Simulation summary

Task: estimate the r²SCAN result for GaLa3O6 in Cmc21, #36.
Answer: calculated density 6.13 g/cm3, formation energy ΔEcp relative to the most competing phases -7 meV atom⁻¹ and E_coh 6.50 eV per atom

Q: What does r2SCANh give for Sn7RuO16 in R-3?
A: The calculated energy band gap is 1.8 eV.

Q: What does r2SCAN+rVV10 give for Cd5STe4 in P3m1, #156?
A: The calculated smallest direct gap is 0.63 eV.

Task: estimate the r²SCAN result for the (0001) face of OTi6 in P-31m, #162.
Answer: E_vac − EF 4.3 eV

Q: What does r²SCAN give for CuHfPt2 in Pmmn, #59?
A: The calculated density is 16.94 g/cm3, the formation energy ΔEcp relative to the most competing phases is -33 meV atom⁻¹, the E_coh is 6.33 eV per atom and the density of states at the Fermi energy is 0.37 per eV per atom.

Q: What does the study of doping limits (r2SCAN, against HSE06's band edges) give for Mg2S3Zn in Cmc21, #36?
A: The p-type doping limit above the VBM is 0.21 eV, the E_CBM − E_pin for n-type doping is 0.27 eV and the larger of the n-type and p-type doping limits is 0.27 eV.

As measured, LiSrSb (Pnma) has a volume of 27.29 Å³/atom (diffraction).
Task: estimate the r²SCAN result for LiSrSb in Pnma.
Answer: V/N 28 Å^3/atom

Q: What does r²SCAN give for Hf2Si in P63/mmc?
A: The total magnetic moment per atom is 0.0 μB per atom.

Task: estimate the r2SCANh result for Ag8Ge4OS7Se4 in P1, #1.
Answer: calculated fundamental gap including spin–orbit effects 1.48 eV, calculated density 5.21 g/cm3 and formation energy ΔEcp relative to the most competing phases 60 meV atom⁻¹

Q: What does r2SCAN+U+rVV10 give for B2NiO6Sn in R-3, #148?
A: The shear elastic modulus is 94 GPa and the E is 242 GPa.

Q: What does the study of a defect (r2SCAN, against HSE06's band edges) give for Ti_Si in monoclinic Cu2S3Si?
A: The E_f(defect) at EF = (EV + EC)/2 for the most favorable chemical potentials is 0.47 eV.

Q: What does r²SCAN give for the (100) surface of CoS2 in Pa-3?
A: The E_vac − EF is 4.8 eV.